When MoNb2Ti in P4/mmm, #123 is calculated with r2SCAN meta-GGA, the net magnetic moment is 0.0 μB per atom.

We ran r2SCAN+rVV10 on PSr4 in Fdd2, #43 and found that its net magnetic moment is 0.2 μB per atom.

When NiScZnZr in F-43m, #216 is calculated with r2SCAN meta-GGA, the net magnetic moment is 0.0 μB per atom.

We ran r2SCAN meta-GGA on IrPd2Pt9 in P4/mmm and found that its net magnetic moment is 0.0 μB per atom.

When CaCs3Cu2F9 in P-3m1, #164 is calculated with r2SCAN meta-GGA, the net magnetic moment is 0.1 μB per atom.

When Co2La5Zn in I4/mcm, #140 is calculated with r2SCAN meta-GGA, the net magnetic moment is 0.0 μB per atom.

We ran r2SCAN meta-GGA on Co3MnSc2 in P63/mmc, #194 and found that its net magnetic moment is 1.1 μB per atom.

When Rh5S8Zn in F-43m, #216 is calculated with r2SCAN meta-GGA, the net magnetic moment is 0.2 μB per atom.

We ran r2SCAN+rVV10 on RbCuAmS3 in Cmcm and found that its net magnetic moment is 0.0 μB per atom.

When As2NbNi7 in I4/mmm, #139 is calculated with r2SCAN meta-GGA, the net magnetic moment is 0.1 μB per atom.

We ran r2SCAN+rVV10 on Cs5Se4Th in C2/m, #12 and found that its net magnetic moment is 0.1 μB per atom.

Experimentally, Ge2Mn2U (I4/mmm) has a saturation moment per atom of 1.23 μB (single crystal, pulsed-field magnetisation along the easy c axis). When Ge2Mn2U in I4/mmm, #139 is calculated with r2SCAN meta-GGA, the net magnetic moment is 0.0 μB per atom.

When Ni4Zn in R-3m, #166 is calculated with r2SCAN meta-GGA, the net magnetic moment is 0.0 μB per atom.

When F9KO2Tc2 in P2/c, #13 is calculated with r2SCAN+rVV10, the net magnetic moment is 0.1 μB per atom.

We ran r2SCAN meta-GGA on Ti5GaSi2 in I4/mcm and found that its net magnetic moment is 0.0 μB per atom.

We ran r2SCAN meta-GGA on BaCdO5Pu in C2/c, #15 and found that its net magnetic moment is 0.0 μB per atom.

When Nb2Ni3Si in R-3m, #166 is calculated with r2SCAN meta-GGA, the net magnetic moment is 0.5 μB per atom.

We ran r2SCAN+rVV10 on KRuH2Br8 in C2/m and found that its net magnetic moment is 0.0 μB per atom.

When Bi2RhTi6 in P-62m, #189 is calculated with r2SCAN meta-GGA, the net magnetic moment is 0.0 μB per atom.

We ran r2SCAN+U on NaO2Ti in C2/m, #12 and found that its net magnetic moment is 0.0 μB per atom.

When K3CeNp2O9 in Cm is calculated with r2SCAN meta-GGA, the net magnetic moment is 0.1 μB per atom.

When ordered CsCd1.5Zn0.5F6 in R-3m, #166 is calculated with r2SCAN meta-GGA, the net magnetic moment is 0.1 μB per atom.

When F8K2NaSn in P2/m, #10 is calculated with r2SCAN meta-GGA, the net magnetic moment is 0.1 μB per atom.

We ran r2SCAN meta-GGA on Ba2O6RuSn in Fm-3m, #225 and found that its net magnetic moment is 0.0 μB per atom.